compound	symmetry	system	method	remark	result	experimental value
NbMnSb	P4/nmm, tetragonal	-	r2SCAN	-	shear modulus of elasticity 30 GPa; Young's modulus (Y) 81.4 GPa	-
PdSeBr	P4$_2$/mmc, tetragonal	-	r2SCAN	-	shear modulus of elasticity 18 GPa; Young's modulus (Y) 47 GPa	-
westerveldite (iron arsenide)	-	-	r2SCAN	-	ρ 7.75 g cm⁻³; E$_{hull}$ (compound itself excluded from the hull) 0 meV per atom; E$_{coh}$ 3.87 eV per atom; total DOS at the Fermi energy 0.07 per eV per atom	density 7.85 g/cm³ (orthorhombic)
SrO2	Pna21	-	HSE06	-	calculated minimum direct band gap 5.55 eV	-
K$_5$NbO$_5$	C2/c, monoclinic	-	r2SCAN	-	ρ 3.01 g cm⁻³; E$_{hull}$ (compound itself excluded from the hull) -19 meV per atom; E$_{coh}$ 4.33 eV per atom	-
BeThO3	Pm-3m	-	r2SCAN	-	cell volume per atom 9.7 Å³ per atom	-
LiBa$_2$YH$_4$O$_2$	I4/mmm, tetragonal	-	HSE06	-	calculated band gap 2.46 eV	-
Hf$_{12}$PbGe$_5$C$_6$	P-62m, hexagonal	-	r2SCAN	-	shear modulus of elasticity 99 GPa; Young's modulus (Y) 247 GPa	-
Ca$_2$Sc$_2$O$_5$	P-3m1, trigonal	-	HSE06	-	calculated minimum direct band gap 5.32 eV	-
Ni$_3$CoTe$_8$	P2/m, monoclinic	-	r2SCAN	-	E$_f$ -0.15 eV per atom	-
Te2O5	P21	-	r2SCAN	-	calculated band gap 2.41 eV	-
Na2Ra2BaHgAs2S2	P-3m1	-	HSE06	-	calculated minimum direct band gap 1.78 eV; calculated E$_{gap}$ with SO coupling 1.45 eV	-
marokite (CaMn$_2$O$_4$)	-	-	a search for hops corrected in HSE06 (with a learned potential, which alone relaxed some or all structures)	-	E$_m$(V_Ca) along the lowest-barrier path (HSE06) 1.51 eV	-
Au$_3$Zn	I4/mmm, tetragonal	-	r2SCAN	-	ρ 16.34 g cm⁻³; E$_{hull}$ (compound itself excluded from the hull) 28 meV per atom; E$_{coh}$ 3.06 eV per atom; total DOS at the Fermi energy 0.28 per eV per atom	-
YB2C2	P4/mbm	-	HSE06	-	calculated band gap 0.00 eV	band gap 0 eV (a metal, no gap)
AgAlSiTe$_4$	I-4, tetragonal	-	r2SCAN+rVV10	-	shear modulus of elasticity 19 GPa; Young's modulus (Y) 49 GPa	-
LiGdSi$_2$N$_4$	Pca2$_1$, orthorhombic	-	r2SCAN	the magnetic order is undecided	net magnetization 0.00 μ_B/atom	-
CaMgAlPN4	P31	-	r2SCAN	-	cell volume per atom 11.4 Å³ per atom	-
Hf$_2$Ta$_5$W$_2$N$_{10}$	Pmm2, orthorhombic	-	r2SCAN	-	E$_f$ -1.19 eV per atom	-
Cu$_3$ScAl$_2$O$_6$	P6$_3$/mcm, hexagonal	-	r2SCAN	-	E$_f$ -2.35 eV per atom	-
NaCa$_3$AlAs$_2$Se$_2$	C2/c, monoclinic	(10-2) face	r2SCAN+rVV10	-	γ$_{surf}$ 0.73 J/m^2	-
RuOsSi$_4$	Cmce, orthorhombic	-	HSE06	-	calculated minimum direct band gap 1.31 eV; calculated E$_{gap}$ with SO coupling 1.20 eV	-
rock-salt TiN	Fm-3m	-	PBEsol	-	ρ 5.53 g cm⁻³; E$_{hull}$ (compound itself excluded from the hull) -76 meV per atom; total DOS at the Fermi energy 0.40 per eV per atom	density 5.4 g/cm³ (cubic, 293 K)
boron sulfide	Cm, monoclinic	-	vdW-DF3-opt2	-	net magnetization 0.00 μ_B/atom	-
Cu$_4$Si$_5$O$_{12}$	P-42$_1$c, tetragonal	-	the study of doping limits (r2SCAN, against HSE06's band edges)	-	p-type doping limit above the VBM -0.74 eV; CBM energy minus n-type Fermi-level pinning energy 1.83 eV	-
fcc hafnium	-	-	r2SCAN	-	K$_0$ 103 GPa	Hf (phase not stated): bulk modulus 109 GPa (measurement temperature between 1 and 300 K)
Lu3AsSe3	I4132	-	r2SCAN	-	shear modulus of elasticity 40 GPa; Young's modulus (Y) 97 GPa	-
Cd$_5$Fe$_6$O$_{14}$	Cmc2$_1$, orthorhombic	-	r2SCAN	-	ρ 5.52 g cm⁻³; E$_{hull}$ (compound itself excluded from the hull) 85 meV per atom; E$_{coh}$ 4.35 eV per atom	-
InMo$_6$Se$_2$S$_6$	R-3, rhombohedral	-	r2SCAN	-	calculated band gap 0.00 eV	-
Ba$_2$RhH$_6$	I4/mmm, tetragonal	(103) face	r2SCAN	-	γ$_{surf}$ 0.48 J/m^2	-
Co$_8$Ga$_7$Ge$_5$	P3m1, trigonal	-	r2SCAN	the magnetic order is undecided	net magnetization 0.00 μ_B/atom	-
Sr$_2$SnS$_3$	P-3m1, trigonal	-	HSE06+D3	-	E$_f$ -1.77 eV per atom	-